Formula, Space group, Method, Volume [Å³/atom], experimental value
Ga3AlIn2N6, P31m, r2SCAN meta-GGA, 12, -
scheelite-type silver perrhenate, -, DFT (PBEsol), 13, "volume = 14.18 Å³/atom (297 K, diffraction)"
titanium tungsten tin sulfide TiW2SnS8, "C2/m, No. 12", DFT (PBE), 21, -
zinc cadmium indium oxide ZnCdIn4O8, "F-43m, No. 216", DFT (PBE), 14, -